DFT results

Sc3Ru2Ni [P4/mmm]
functional: r2SCAN+rVV10
enthalpy of formation: -0.60 eV per atom

ScMnAsO [P4/nmm, no. 129], +0.5% isotropic strain within the (001) plane
functional: HSE06
remark: without LO-TO splitting
top zone-centre optical mode: 483 1/cm

AlPO4 [Cmcm]
functional: PBEsol
enthalpy of formation: -2.66 eV per atom
experimental value: AlPO4 (P3221): formation enthalpy = -1734 kJ/mol (298.15 K, HF solution calorimetry of Juza et al.)

Mg2Y2Cu2As3P [Cm, no. 8]
functional: r²SCAN
remark: without LO-TO splitting
top zone-centre optical mode: 338 1/cm

Ca2CN2BrI [Cm, no. 8]
functional: r²SCAN
enthalpy of formation: -1.54 eV per atom

WTe2O8 [P-3m1, no. 164]
functional: r2SCAN+rVV10
remark: doubtful
volume per atom: 12.6 A^3/atom

CaMnRhP2 [I-4m2], -0.5% uniaxial strain along [100]
functional: HSE06
near-Fermi-level density of states (DOS, window half-width ≈ 0.2 eV): 0.259 states/eV per atom
E(ε) − E(0): 0.298 meV per atom
uniaxial normal stress (compression negative): -1.328 GPa

NbReMo2Se8 [Pmm2, no. 25]
functional: HSE06+D3(BJ)
near-Fermi-level density of states (DOS, window half-width ≈ 0.4 eV): 0.265 states/eV per atom

LaMgPtGe2 [I-4m2, no. 119]
functional: r²SCAN
out-of-plane (c-axis) ρλ product: 23.09 10⁻¹⁶ Ω m²

Co3Ga2Al [P4/mmm, no. 123]
functional: HSE06
remark: without LO-TO splitting
top zone-centre optical mode: 395 1/cm

BaIn2Ga2 [I4/mmm, no. 139], under 2 GPa
functional: PBEsol
near-Fermi-level density of states (DOS, window half-width ≈ 0.2 eV): 0.224 states/eV per atom

MgNi2P2 [I4/mmm, no. 139]
functional: PET-OMat-S (machine-learned potential)
remark: without LO-TO splitting
top zone-centre optical mode: 476 1/cm

CdSnZn2Te4 [I-4, no. 82], uniaxial [001] strain of +0.75%
functional: PBEsol
E(ε) − E(0): 0.098 meV per atom
uniaxial normal stress (compression negative): 0.127 GPa

W6Ge2P [P-62m, no. 189]
functional: vdW-DF-cx
remark: doubtful: it includes the strain energy of another functional's geometry
enthalpy of formation: 0.15 eV per atom

Pt4AlGa3Ge4 [P-43m, no. 215], uniaxial [001] strain of -2%
functional: CHGNet 0.3.0 (machine-learned potential)
lowest optical phonon frequency at Γ (imaginary shown as negative): -51.47 1/cm

RbNa2CuO2 [Pnnm, no. 58]
functional: HSE06
remark: without LO-TO splitting
top zone-centre optical mode: 658 1/cm